Simulation summary

crystal & symmetry & case & theory & remark & result & lab value \\
\hline
FePS & P2₁/c, #14 & - & AM05+SOC & - & calculated smallest valence-to-conduction band gap at the same k-point 0.832 eV & - \\
KAlSiO₄ & I-4, #82 & - & PBEsol & - & average volume per atom 15 Å³ per atom & KAlSiO4 (P63): volume 14.32 Å³/atom (diffraction) \\
HfSn₂O₆ & P-31m, #162 & +1.2% uniaxial strain along [0001] & r2SCAN & - & total (electronic + ionic) dielectric constant 16 & - \\
HgSiN₂ & I-42d, #122 & - & r2SCAN & without LO-TO splitting & highest Γ-point phonon frequency 932 cm^-1 & - \\
TaVSi₂Sb₂ & P4mm, #99 & - & PBEsol+DMFT & - & maximum long-time d-shell magnetic moment in the paramagnetic phase 0.140 μB; max. d-shell μ_inst 1.828 μB; mass enhancement m*/m 1.133 & - \\
ReRh₂ & Cmcm, #63 & -1% biaxial strain in the (010) plane & SevenNet-0 (machine-learned potential) & - & energy difference ΔE with respect to the unstrained lattice 1.845 meV/atom; average in-plane normal stress (+ tensile, − compressive) -1.968 GPa & - \\
CaCd3O4 & Pm-3m & - & vdW-DF & - & average volume per atom 14 Å³ per atom & - \\
TaWSe₃S & Pm, #6 & +1.5% biaxial strain in the (001) plane & HSE06+D3(BJ) & - & average in-plane normal stress (+ tensile, − compressive) 3.621 GPa & - \\
ordered Mo₀.₇₅W₀.₂₅O₃ & Cm, #8 & at 4 GPa & DD-r2SCANH & - & calculated smallest valence-to-conduction band gap at the same k-point 2.808 eV & - \\
MgTiRhAl & F-43m, #216 & - & LAK & - & calculated band gap 0.9 eV & - \\
CaInGeH & P3m1, #156 & - & optB88-vdW & - & frequency of the lowest Γ-point optical mode (negative values denote imaginary frequencies) 119.3 cm^-1 & - \\
Cd₃Zn₃SeTe₅ & P3m1, #156 & at 1.5 GPa & Stillinger-Weber (force field) & - & average volume per atom 29 Å³ per atom & - \\